BiSbSe₂Te (space group R3m) was studied in PBE+D3(BJ), where its lattice constant a equals 4.171 Å and its lattice constant c equals 28.76 Å. Experiment gives BiSbSe2Te (R3m) a = 4.16, c = 29.41 Å (powder XRD of crushed crystals). Within PBE, δ-HfN is found to have a volume of 11.8 Å³/atom. In the lab, it shows a volume of 11.53 Å³/atom (diffraction).